HSE06 predicts that spinel CdGa₂O₄ has an ω_max(Γ) in HSE06 without LO-TO splitting of 726 1/cm, a maximum IR mode intensity calculated with HSE06 of 3018 km/mol per formula unit, a total IR intensity per unit volume (HSE06) of 55.77 km/mol per Å³, a fraction of the total IR intensity in the strongest line (HSE06) of 68 % and a ν (strongest IR line, HSE06) of 378 1/cm.

HSE06 gives AgAl₂CuS₄ (I4̄) an ω_max(Γ) in HSE06 without LO-TO splitting of 451 1/cm, a maximum IR mode intensity calculated with HSE06 of 1311 km/mol per formula unit, a total IR intensity per unit volume (HSE06) of 17.77 km/mol per Å³, a fraction of the total IR intensity in the strongest line (HSE06) of 46 % and a ν (strongest IR line, HSE06) of 436 1/cm.

HSE06 gives C₂FeN₂Sr₂ (Ibam) an ω_max(Γ) in HSE06 without LO-TO splitting of 1485 1/cm, a maximum IR mode intensity calculated with HSE06 of 7708 km/mol per formula unit, a total IR intensity per unit volume (HSE06) of 164.44 km/mol per Å³, a fraction of the total IR intensity in the strongest line (HSE06) of 47 % and a ν (strongest IR line, HSE06) of 1303 1/cm.

HSE06 gives rhombohedral La₂MnNiO₆ (R3̄) an ω_max(Γ) in HSE06 without LO-TO splitting of 699 1/cm, a maximum IR mode intensity calculated with HSE06 of 2539 km/mol per formula unit, a total IR intensity per unit volume (HSE06) of 84.58 km/mol per Å³, a fraction of the total IR intensity in the strongest line (HSE06) of 26 % and a ν (strongest IR line, HSE06) of 429 1/cm.

HSE06+D3 predicts that AsInTe (Pnma) (remark: relaxed again to a volume 8% smaller than its try's) has an ω_max(Γ) in HSE06 without LO-TO splitting of 259 1/cm.

HSE06 gives Li2BaI4 (I-42d) an ω_max(Γ) in HSE06 without LO-TO splitting of 306 1/cm, a maximum IR mode intensity calculated with HSE06 of 383 km/mol per formula unit, a total IR intensity per unit volume (HSE06) of 5.01 km/mol per Å³ and a fraction of the total IR intensity in the strongest line (HSE06) of 28 %.

HSE06 gives spinel MnSc₂Se₄ an ω_max(Γ) in HSE06 without LO-TO splitting of 302 1/cm, a maximum IR mode intensity calculated with HSE06 of 1552 km/mol per formula unit, a total IR intensity per unit volume (HSE06) of 16.76 km/mol per Å³, a fraction of the total IR intensity in the strongest line (HSE06) of 53 % and a ν (strongest IR line, HSE06) of 206 1/cm.

HSE06 gives CuFNbO₃ (P1̄) an ω_max(Γ) in HSE06 without LO-TO splitting of 976 1/cm, a maximum IR mode intensity calculated with HSE06 of 1001 km/mol per formula unit, a total IR intensity per unit volume (HSE06) of 77.59 km/mol per Å³ and a fraction of the total IR intensity in the strongest line (HSE06) of 17 %.

HSE06 gives AgScS2 (P-3m1) an ω_max(Γ) in HSE06 without LO-TO splitting of 330 1/cm, a Raman scattering efficiency of the strongest peak above 50 cm⁻¹ (HSE06) of 1184.7 10⁻⁹ per cm and steradian, a HSE06 differential Raman cross section per unit volume summed over all non-LO lines above 50 cm⁻¹ of 2065.1 10⁻⁹ per cm and steradian and a HSE06 area fraction of the strongest peak in the Raman spectrum of 57 %.

HSE06 predicts that NaLuCu6O8 (Pm-3) has an ω_max(Γ) in HSE06 without LO-TO splitting of 611 1/cm, a maximum IR mode intensity calculated with HSE06 of 3677 km/mol per formula unit, a total IR intensity per unit volume (HSE06) of 44.43 km/mol per Å³ and a fraction of the total IR intensity in the strongest line (HSE06) of 49 %.

HSE06 predicts that Rb₂S₇Sb₄ (P2₁/c) has an ω_max(Γ) in HSE06 without LO-TO splitting of 359 1/cm.

HSE06+D3 gives Cl₃LiPb (Cmc2₁) an ω_max(Γ) in HSE06 without LO-TO splitting of 370 1/cm, a fraction of the total IR intensity in the strongest line (HSE06) of 21 %, a maximum IR mode intensity calculated with HSE06 of 254 km/mol per formula unit and a total IR intensity per unit volume (HSE06) of 9.35 km/mol per Å³.

HSE06 gives Gd₂O₅Zr (Cmcm) an ω_max(Γ) in HSE06 without LO-TO splitting of 697 1/cm, a maximum IR mode intensity calculated with HSE06 of 2122 km/mol per formula unit, a total IR intensity per unit volume (HSE06) of 60.87 km/mol per Å³, a fraction of the total IR intensity in the strongest line (HSE06) of 27 % and a ν (strongest IR line, HSE06) of 362 1/cm.

HSE06 gives F₆Mg₂Mn (P3̄1m) an ω_max(Γ) in HSE06 without LO-TO splitting of 466 1/cm, a maximum IR mode intensity calculated with HSE06 of 1174 km/mol per formula unit, a total IR intensity per unit volume (HSE06) of 22.89 km/mol per Å³, a fraction of the total IR intensity in the strongest line (HSE06) of 49 % and a ν (strongest IR line, HSE06) of 408 1/cm.

HSE06+D3 predicts that CdSe (P3₂21) has an ω_max(Γ) in HSE06 without LO-TO splitting of 210 1/cm, a fraction of the total IR intensity in the strongest line (HSE06) of 32 %, a maximum IR mode intensity calculated with HSE06 of 136 km/mol per formula unit and a total IR intensity per unit volume (HSE06) of 9.12 km/mol per Å³.

HSE06 gives orthorhombic N₅Ta₃ an ω_max(Γ) in HSE06 without LO-TO splitting of 911 1/cm, a maximum IR mode intensity calculated with HSE06 of 8118 km/mol per formula unit, a total IR intensity per unit volume (HSE06) of 235.20 km/mol per Å³, a fraction of the total IR intensity in the strongest line (HSE06) of 34 % and a ν (strongest IR line, HSE06) of 469 1/cm. As measured, N5Ta3 (orthorhombic N5Ta3, Cmcm) has a highest zone-centre phonon of 910 cm⁻¹ (film, 300 K, Raman spectroscopy).